Benchmark for CsCr5S8 (C2/m)

Volume: calculated: DFT-PBE 19.23 Å³/atom; DFT-r2SCAN 19.31 Å³/atom | lab: 18.73 Å³/atom (diffraction)